Simulation summary

K2PdP2 (Cmcm) by r2SCAN+rVV10 -> volume 25.7 Å³/atom; vs observed: volume 26.05 Å³/atom (diffraction)
BaSrO2 (Fd-3m) by r²SCAN -> formation energy -2.85 eV/atom
Li2CoO3 (Fdd2) by r2SCAN+U -> largest atomic moment 0.95 μB, magnetisation 0.00 T, lead of parallel spins over the best other order -5.4 meV per magnetic atom
LuCuAs2 (P4/nmm) by r²SCAN -> volume 17.9 Å³/atom
BiAsS3 (R3c) by HSE06+D3 -> calculated band gap 1.03 eV
CoNiP4 (P2_1/c) by r²SCAN -> shear modulus 58 GPa, Young's modulus 155 GPa
Cs2KOsO6 (Imm2) by r²SCAN -> density 5.28 g/cm³, cohesive energy 4.17 eV/atom
BaUAu4Si4 (P4/mmm) by PBE -> net magnetic moment 0.00 μB/atom
MgCoO2 (P4/mmm) by r2SCAN+U -> net magnetic moment 0.00 μB/atom
SrMnP (P4/nmm) by r2SCAN+rVV10 -> largest atomic moment 3.53 μB, magnetisation 0.00 T, size of the spin polarisation at Fermi level 0.0 %, lead of parallel spins over the best other order -329 meV per magnetic atom
CrVO3 (R-3) by r2SCAN+U -> density 5.05 g/cm³, energy above competing phases 0 meV/atom
Cs2ThBr6 (Fm-3m) by DD-r2SCANH with spin-orbit coupling -> excess of the least direct gap over the band gap by DD-r2SCANH 0.00 eV
KCdCl3 (C2/c), no spin by r2SCAN+U -> volume 28.0 Å³/atom
LiNi3H5 (Cmcm) by a learned potential, which relaxed it where DFT didn't -> volume, as a learned potential alone relaxes it 6.40 Å³ per atom, formation energy, as a learned potential alone relaxes it -0.121 eV per atom, energy above rivals, as a learned potential alone relaxes it 25 meV per atom
CsKCoF6 (F-43m) by r²SCAN -> largest atomic moment 0.83 μB, magnetisation 0.00 T, lead of parallel spins over the best other order -4 meV per magnetic atom
MgAuAl (F-43m) by r²SCAN -> formation energy -0.46 eV/atom
Li2ZnMnF6 (R-3) by r2SCAN+U -> largest atomic moment 4.28 μB, magnetisation 0.00 T, lead of parallel spins over the best other order -1 meV per magnetic atom
SiB2O5 (C2) by r2SCAN0 -> calculated band gap 10.21 eV
Cs2AgCuO2 (Imm2) by r²SCAN -> formation energy -0.96 eV/atom
Pb2ZnF6 (P31c) by PBEsol -> volume 14.1 Å³/atom
Na4Pt4AgSn (C2) by r²SCAN -> formation energy -0.26 eV/atom
Y6PtI10 (P-1) by r2SCAN+rVV10 -> formation energy -1.52 eV/atom
PrCoGe (P4/nmm) by r²SCAN -> density 7.34 g/cm³, energy above competing phases 35 meV/atom, states at Fermi level 0.39 per eV per atom
SmN (P6_3mc) by PBE -> formation energy -1.39 eV/atom; vs observed: SmN (rock salt, Fm-3m): formation enthalpy -330 kJ/mol, or -1.71 eV/atom